{"formula": "O6SnSr2Ti", "sg": "P4/mmm", "case": "at 7.5 GPa", "xc": "rigid-ion Morse (force field)", "volume [Å³/atom]": 12.2}
{"formula": "B-β CsI3Sn", "xc": "PBE", "volume [Å³/atom]": 49.0, "experimental value": "CsI3Sn (Pnma): volume 43.59 Å³/atom (300 K, diffraction)"}
{"formula": "SnGeO4", "sg": "Cmmm", "xc": "PBEsol", "volume [Å³/atom]": 10.8}
{"formula": "Ni3PtSi4", "sg": "Cmc21", "case": "+1.6% uniaxial strain along [010]", "xc": "WC", "volume [Å³/atom]": 12.8}
{"formula": "CdSSe4", "sg": "Pmn21", "case": "-1.6% uniaxial strain along [100]", "xc": "r2SCAN+D3(BJ)", "volume [Å³/atom]": 31.6}
{"formula": "C2NbTa", "sg": "C2/m", "case": "-0.8% uniaxial strain along [001]", "xc": "r2SCAN", "volume [Å³/atom]": 11.2}
{"formula": "C8GeSi7", "sg": "P3m1", "case": "-0.75% uniaxial strain along [0001]", "xc": "PBE", "volume [Å³/atom]": 10.6}
{"formula": "Cu2PdSn", "sg": "P-6m2", "xc": "PBEsol", "volume [Å³/atom]": 16.5}
{"formula": "cubic CsPbBr3", "sg": "Pm-3m", "case": "+2% uniaxial strain along [110]", "xc": "PBEsol", "volume [Å³/atom]": 40.9, "experimental value": "unstrained CsPbBr3 (Pm-3m): volume 40.45 Å³/atom (diffraction)"}
{"formula": "TiMoS2Se2", "sg": "P3m1", "xc": "GFN1-xTB (tight binding)", "remark": "doubtful: it relaxed to a cell whose proportions differ from the given one's by over 8%", "volume [Å³/atom]": 18.6}
{"formula": "MnS", "sg": "R-3m", "case": "+3.6% biaxial strain in the (0001) plane", "xc": "PET-OMat-S (machine-learned potential)", "volume [Å³/atom]": 16.5, "experimental value": "unstrained MnS (F-43m): volume 21.95 Å³/atom (diffraction)"}
{"formula": "Y2HfSiO7", "sg": "Cm", "xc": "PBE", "volume [Å³/atom]": 14.8}
{"formula": "Ba2YCu4O8", "sg": "Cmmm", "xc": "MACE-MPA-0 (machine-learned potential)", "volume [Å³/atom]": 14.0, "experimental value": "volume 13.47 Å³/atom (diffraction)"}
{"formula": "MoO6W", "sg": "Amm2", "xc": "LDA", "volume [Å³/atom]": 13.6}
{"formula": "CsHgBr3", "sg": "Pm-3m", "case": "at 0.5 GPa", "xc": "PET-OMat-S (machine-learned potential)", "volume [Å³/atom]": 35.9, "experimental value": "CsHgBr3 (Pm-3m) at ambient pressure: volume 38.42 Å³/atom (diffraction)"}
{"formula": "Br3Cl3Cs3Lu", "sg": "R3m", "case": "at 0.5 GPa", "xc": "PBEsol", "volume [Å³/atom]": 40.0}